{"compound": "gamma-InSe", "space_group": "R3m", "system": "+1.2% biaxial strain in the (0001) plane", "method": "rev-vdW-DF2", "remark": "doubtful: the gap is so narrow that the bands may be crossed or inverted", "computed direct band gap [eV]": 0.075, "experiment": "unstrained InSe (rhombohedral, R3m): smallest direct gap 1.35 eV"}
{"compound": "SrAl2C2", "space_group": "P-3m1", "system": "+2.4% biaxial strain in the (0001) plane", "method": "HSE06", "computed direct band gap [eV]": 2.238}
{"compound": "As2 Ba1 Cd1 Sr1", "space_group": "Cmc21, orthorhombic", "system": "-3% biaxial strain parallel to (001)", "method": "r²SCAN", "computed direct band gap [eV]": 0.912}
{"compound": "Lu2 S2 Se1", "space_group": "Immm, orthorhombic", "method": "r²SCAN", "computed direct band gap [eV]": 2.676}
{"compound": "InAlAsSb", "space_group": "Pmm2", "system": "at 1 GPa", "method": "AM05", "computed direct band gap [eV]": 0.272}
{"compound": "chalcopyrite CuGaS2", "space_group": "I-42d", "method": "r2SCAN0", "computed direct band gap [eV]": 3.108, "experiment": "band gap 2.4 eV (chalcopyrite)"}
{"compound": "Ge2 Pb1 Si5", "space_group": "I-42m, tetragonal", "method": "PBEsol", "remark": "doubtful: the gap is so narrow that the bands may be crossed or inverted", "computed direct band gap [eV]": 0.258}
{"compound": "Bi2 Ca4 O1", "space_group": "I4/mmm, tetragonal", "system": "+1.5% shear deformation between [100] and [001]", "method": "DSH", "computed direct band gap [eV]": 2.038}
{"compound": "As2 Cl9 Cs3", "space_group": "P-3m1, trigonal", "method": "PBEsol", "computed direct band gap [eV]": 2.406}
{"compound": "Cs2 F1 H2 I3", "space_group": "Fmm2, orthorhombic", "method": "HSE06", "computed direct band gap [eV]": 4.376}
{"compound": "alpha-BeSO4", "system": "at 3 GPa", "method": "PBEsol", "computed direct band gap [eV]": 7.562}
{"compound": "ecandrewsite (ZnTiO3)", "system": "-1.2% biaxial strain parallel to (0001)", "method": "PBEsol", "computed direct band gap [eV]": 3.073, "experiment": "unstrained ZnTiO3 (R-3): band gap 3.1 eV"}